Calculated properties

* AlGaBAs₃(010) (Cm, no. 8), t_film = 9.4 Å: DFT (PBEsol) surface energy 0.73 J/m²
* Pt₄Y₃Ge₄ (C2/m, no. 12), neutral Ge vacancy (3-fold site), 33-atom supercell, referenced to the pure elements: DFT (PBEsol) defect formation energy 2.40 eV
* Ni₄Pt₃ (Immm, no. 71): BEEF-vdW density of states within about 0.2 eV of the Fermi level 1.358 states/eV per atom, spin polarisation near the Fermi level -65.09 %, largest spin moment on one atom 0.736 μB
* SnAgBaNaS₄ (I4̄, no. 82), As substitutional on S, As doping level: 25%: DFT (r2SCAN) lattice constant a 7.170 Å, lattice constant c 8.092 Å, mean distance from the doped site to its 3 nearest neighbours 2.706 Å, change in volume per atom 0.461 %
* SrGe₂O₅ (C2/c, no. 15), Ga substitutional on Ge (6-fold site), 1/8 substitution: SevenNet-0 (machine-learned potential) substitution energy 0.63 eV
* orthorhombic GeS, nanosheet, thickness 1 layer: MS2 calculated band gap 1.96 eV [lab value: GeS (Pnma): band gap = 1.6 eV (nanostructure, 60 layers, absorption edge)]
* NiFeCs₂C₆N₆ (Fm3̄m, no. 225), neutral N vacancy, 32-atom supercell, referenced to the pure elements: DFT (PBEsol) defect formation energy 4.56 eV
* AlSeAt (C2/m, no. 12), neutral Al-on-Se antisite defect, 36 atoms per supercell: HSE06+D3(BJ) net spin moment of the cell 1 μB, largest spin moment on one atom 0.103 μB